First-principles data

Compound, Space group, System, Functional, Remark, Refractive index (RI), Linear birefringence, expt.
danburite (CaSi2B2O8), -, -, B3LYP, "of the electrons alone, at long wavelengths", 1.61, 0.00579, "refractive index = 1.633 (danburite, at 589 nm), size of the birefringence = 0.006 (danburite, single crystal, at 589 nm)"
wurtzite GaN, #186, -, HSE06+D3, "of the electrons alone, at long wavelengths", 2.25, 0.0309, refractive index = 2.4 (hexagonal)
rock-salt CaSe, -, -, B3LYP, "of the electrons alone, at long wavelengths", 2.20, 0.000, "refractive index = 2.274 (B1, at 589 nm)"
monoclinic Ba(N3)2, #11, -, HSEsol, "of the electrons alone, at long wavelengths", 1.72, 0.318, -
chalcopyrite ZnSiAs2, -, -, r2SCAN, "of the electrons alone, at long wavelengths", 3.30, 0.0393, "refractive index = 3.19 (chalcopyrite, at 10600 nm)"
thortveitite-type Mn2P2O7, -, -, HSE06+D3, "D3 may have made this false; of the electrons alone, at long wavelengths", 1.71, 0.0257, refractive index = 1.695 (at 589 nm)
rock-salt PbTe, Fm-3m, -, r²SCAN+rVV10, "of the electrons alone, at long wavelengths", 4.82, 0.000, "refractive index = 5.65 (rock-salt, near infrared)"
cubic Mg2Si, #225, -, PBE0, "of the electrons alone, at long wavelengths", 3.52, 0.000, "refractive index = 4 (at 550 nm, approximate value)"
α-TeO2, #92, geometry optimized at the r²SCAN+rVV10 level, r2SCAN, "of the electrons alone, at long wavelengths", 2.28, 0.149, "refractive index = 2.26 (at 633 nm), size of the birefringence = 0.16 (paratellurite, single crystal, at 589 nm)"
sanbornite (BaSi2O5), -, -, revPBE, "of the electrons alone, at long wavelengths", 1.64, 0.0287, "refractive index = 1.617 (sanbornite (β, orthorhombic), at 589 nm, single value for biaxial crystal)"
zinc-blende CdTe, #216, -, HSEsol, "of the electrons alone, at long wavelengths", 2.68, 0.000, refractive index = 2.6 (approximate)
rock-salt BaS, -, -, BLYP, "of the electrons alone, at long wavelengths", 2.13, 0.000, refractive index = 2.155 (at 589 nm)
ZnTa2O6, P42/mnm, -, BLYP, "of the electrons alone, at long wavelengths", 2.35, 0.0836, -
orthorhombic CsPbBr3, #62, -, HSEsol, "of the electrons alone, at long wavelengths", 2.01, 0.0350, -
perovskite KTaO3, -, -, B3LYP, "of the electrons alone, at long wavelengths", 2.14, 0.000, "refractive index = 2.24 (cubic, single crystal, at 623 nm)"
InI, Cmcm, -, revPBE+D3, "of the electrons alone, at long wavelengths", 3.17, 0.300, -
T′-Nd2CuO4, -, after r2SCAN+U structural relaxation, HSE06, "on the structure from r²SCAN+U, of the electrons alone, at long wavelengths", 2.17, 0.272, -
orthorhombic BiNbO4, #52, -, PBEsol, "of the electrons alone, at long wavelengths", 2.50, 0.118, -
monoclinic BaTe4O9, #15, -, HSE06+D3, "of the electrons alone, at long wavelengths", 2.00, 0.160, -
chlorargyrite (AgCl), -, r2SCAN-optimized structure, PBEsol, "on the structure from r²SCAN, of the electrons alone, at long wavelengths", 2.31, 0.000, "refractive index = 2.071 (cubic, 293 K)"
orthorhombic LaGaO3, #62, -, PBEsol, "of the electrons alone, at long wavelengths", 2.25, 0.0336, -
rutile TiO2, P42/mnm, -, revPBE, "of the electrons alone, at long wavelengths", 2.80, 0.297, "refractive index = 2.75 (rutile, mean index), size of the birefringence = 0.287 (rutile, at 589 nm)"
orthorhombic InBr, #63, geometry optimized at the r²SCAN+rVV10 level, r²SCAN+rVV10 with independent particles and HSE06's gap, at long wavelengths, 2.72, 0.316, -
orthorhombic LiMgVO4, #63, -, HSE06, "of the electrons alone, at long wavelengths", 1.81, 0.0237, -